{"compound": "o'-diphosphorus pentoxide", "space_group": "#62", "method": "r2SCAN+rVV10", "elastic shear modulus [GPa]": 44, "modulus of elasticity [GPa]": 101, "experimental value": "P2O5 (amorphous): shear modulus 12.1 GPa, Young's modulus 31.4 GPa"}
{"compound": "Rb₃Mo₂Cl₉", "space_group": "#164", "method": "r2SCAN+U", "density [g/cm³]": 3.24, "decomposition energy (negative if stable) [meV/atom]": 27}
{"compound": "LuBiTa2O8", "space_group": "I-4", "method": "DFT (r2SCAN)", "average volume per atom [Å³/atom]": 12.6}
{"compound": "Eu₂TiN₃H", "space_group": "#71", "method": "DFT (r2SCAN)", "density [g/cm³]": 7.36, "decomposition energy (negative if stable) [meV/atom]": 165, "cohesive energy E_c [eV/atom]": 4.83, "total density of states (TDOS) at E_F [per eV per atom]": 0.69}
{"compound": "CaSiN2", "space_group": "P41212", "method": "hybrid DFT (HSE06)", "total magnetic moment per atom [Bohr magnetons per atom]": 0.00}
{"compound": "half-Heusler HfPtSn", "method": "r2SCAN+rVV10", "density [g/cm³]": 12.93, "decomposition energy (negative if stable) [meV/atom]": -221, "cohesive energy E_c [eV/atom]": 6.51}
{"compound": "K₃Li₂CuSe₃", "space_group": "#115", "method": "DFT (r2SCAN)", "average volume per atom [Å³/atom]": 23.7}
{"compound": "ZnGa₂SiSb₄", "space_group": "#82", "method": "HSE06+D3", "average volume per atom [Å³/atom]": 27.0}
{"compound": "CoMn₂TaO₆", "space_group": "#1", "method": "DFT (r2SCAN)", "density [g/cm³]": 6.82, "decomposition energy (negative if stable) [meV/atom]": 68, "cohesive energy E_c [eV/atom]": 5.82}
{"compound": "Rb8O3", "space_group": "Pm-3m", "method": "hybrid DFT (HSE06)", "bandgap calculated with the HSE06 hybrid functional [eV]": 0.15}
{"compound": "LiMgBO₃ (lithium magnesium borate)", "space_group": "#15", "method": "DFT (r2SCAN)", "average volume per atom [Å³/atom]": 9.4}
{"compound": "Li₂MgGe", "space_group": "#194", "method": "DFT-PBE", "average volume per atom [Å³/atom]": 18.5}
{"compound": "KTlI₂", "space_group": "#8", "method": "DFT (r2SCAN)", "density [g/cm³]": 4.30, "decomposition energy (negative if stable) [meV/atom]": 30, "cohesive energy E_c [eV/atom]": 2.56}
{"compound": "Fr₂AuBr₅", "space_group": "#123", "method": "DFT (r2SCAN)", "density [g/cm³]": 5.38, "decomposition energy (negative if stable) [meV/atom]": 42, "total density of states (TDOS) at E_F [per eV per atom]": 0.32}
{"compound": "MnSbO₃", "space_group": "#62", "method": "r2SCAN+U", "enthalpy of formation [eV/atom]": -1.62}
{"compound": "Y₂MnFeO₆", "space_group": "#157", "method": "r2SCAN+U", "density [g/cm³]": 5.12, "decomposition energy (negative if stable) [meV/atom]": 13}
{"compound": "LiNdS₂", "space_group": "#166", "method": "DFT (r2SCAN)", "average volume per atom [Å³/atom]": 22.2}
{"compound": "anduoite (ruthenium diarsenide)", "method": "DFT (r2SCAN)", "average volume per atom [Å³/atom]": 16.9, "experimental value": "volume 16.61 Å³/atom (diffraction)"}
{"compound": "Ca₃ReO₆", "space_group": "#14", "method": "DFT (r2SCAN)", "density [g/cm³]": 5.23, "decomposition energy (negative if stable) [meV/atom]": 6, "cohesive energy E_c [eV/atom]": 5.84}
{"compound": "TeO₃ (tellurium trioxide)", "space_group": "#167", "method": "DFT-PBE", "density [g/cm³]": 5.98, "cohesive energy E_c [eV/atom]": 3.70, "experimental value": "density 5.08 g/cm³ (288 to 298 K)"}
{"compound": "Fe₂V₄O₁₃ (iron tetrapolyvanadate)", "space_group": "#2", "method": "r2SCAN+U", "calculated minimum direct band gap [eV]": 2.64}
{"compound": "Rb₄LiAgO₄", "space_group": "#12", "method": "DFT (r2SCAN)", "total magnetic moment per atom [Bohr magnetons per atom]": 0.00}
{"compound": "Lu4O5S", "space_group": "P21/m", "method": "DFT (r2SCAN)", "enthalpy of formation [eV/atom]": -3.58}
{"compound": "(H3O)2NaAl3F12", "space_group": "R-3m", "method": "G₀W₀@r2SCAN", "calculated direct QP gap (G₀W₀+SOC) [eV]": 12.86, "calculated E_g,dir − E_g (G0W0+SOC) [eV]": 0.04}
{"compound": "RbCo₂F₆", "space_group": "#131", "method": "r2SCAN+U", "density [g/cm³]": 4.15}
{"compound": "KCeAuS₃", "space_group": "#63", "method": "r2SCAN+rVV10", "density [g/cm³]": 5.33, "decomposition energy (negative if stable) [meV/atom]": 17, "cohesive energy E_c [eV/atom]": 4.51}
{"compound": "Ca₃Fe₂O₅Br₂", "space_group": "#107", "method": "r2SCAN linear response, Monte Carlo", "linear-response Néel temperature T_N [K]": 484}
{"compound": "TiTaMoO6", "space_group": "P-31m", "method": "r2SCAN+U", "density [g/cm³]": 6.99}
{"compound": "M'-yttrium tantalate", "space_group": "#13", "method": "DFT (r2SCAN)", "elastic shear modulus [GPa]": 76, "modulus of elasticity [GPa]": 197, "experimental value": "YTaO4 (P2/c): Young's modulus 182 GPa (film, nanoindentation)"}
{"compound": "Ca2CuZn2As3", "space_group": "P63/mmc", "method": "hybrid DFT (HSE06)", "calculated bandgap energy [eV]": 0.77}
{"compound": "Ba2EuBiO6", "space_group": "R-3", "method": "hybrid DFT (HSE06)", "average volume per atom [Å³/atom]": 16.1}
{"compound": "Ba₂AuIrO₆", "space_group": "#87", "method": "DFT (r2SCAN)", "total magnetic moment per atom [Bohr magnetons per atom]": 0.00}